Crystal & Space group & measured & Functional & Theoretical band gap [eV] \\
\hline
SrHfS3 & Pnma & - & an optimally tuned hybrid with spin-orbit coupling & 1.90 \\
LiLuMgN$_{2}$ & P2/m & - & DD-r2SCANH with spin-orbit coupling & 3.33 \\
Fr$_{2}$NaAsI$_{6}$ & Fm-3m & - & DD-RSH-CAM with spin-orbit coupling & 2.89 \\
Ba$_{2}$CaTi$_{3}$O$_{9}$ & Pmm2 & - & r2SCAN meta-GGA & 2.37 \\
Li$_{2}$(BF$_{4}$)(BH$_{4}$) & P-4 & - & HSE06 hybrid DFT & 8.49 \\
NaInAl$_{2}$Te$_{4}$ & I422 & - & HSE06 hybrid DFT & 2.29 \\
LiBeH$_{2}$(BH$_{4}$) & C2 & - & HSE06 hybrid DFT & 5.72 \\
KHgAsO4 & Fdd2 & - & r2SCAN meta-GGA & 1.36 \\
Cs3Sb2I9 & P-3m1 & band gap 1.95 eV (layered polymorph, powder, UV-vis reflectance) & DD-r2SCANH with spin-orbit coupling & 2.12 \\
LiNbSi$_{2}$P$_{4}$ & P6$_{3}$/mmc & - & r2SCAN+rVV10 & 0.00 \\
Tl$_{2}$(C$_{3}$H$_{6}$)(B$_{12}$H$_{12}$) & P1 & - & r2SCAN+rVV10 & 4.92 \\
NaCaSb & P-62m & - & r2SCAN+rVV10 & 1.31 \\
NaCu$_{2}$SbS$_{4}$ & I-42m & - & HSE06 hybrid DFT & 1.39 \\
NaLi2NbSe4 & C2 & - & DD-r2SCANH with spin-orbit coupling & 2.32 \\
PtAsS & P2$_{1}$3 & - & DFT (PBEsol) & 0.00 \\
Hg$_{3}$Cd$_{3}$Sb$_{4}$Se$_{12}$ & R3 & - & r2SCAN meta-GGA & 2.25 \\
Sr3OI3Cl & P-1 & - & an optimally tuned hybrid with spin-orbit coupling & 5.77 \\
BaPbMo$_{2}$O$_{8}$ & I-4 & - & DD-r2SCANH with spin-orbit coupling & 5.12 \\
ThTe$_{2}$I$_{2}$ & C2/m & - & HSE06 hybrid DFT & 1.53 \\
NaAsTe$_{2}$ & Cc & - & GW (G0W0@r2SCAN) & 1.28 \\
K2YScSe4 & P2/m & - & HSE06 hybrid DFT & 2.47 \\
K$_{2}$MgPdF$_{6}$ & C2/m & - & HSE06 hybrid DFT & 4.17 \\
NaAlSe$_{2}$ & I4/mcm & - & HSE06 hybrid DFT & 3.21 \\
LaBO3 & R3m & - & HSE06 hybrid DFT & 5.72 \\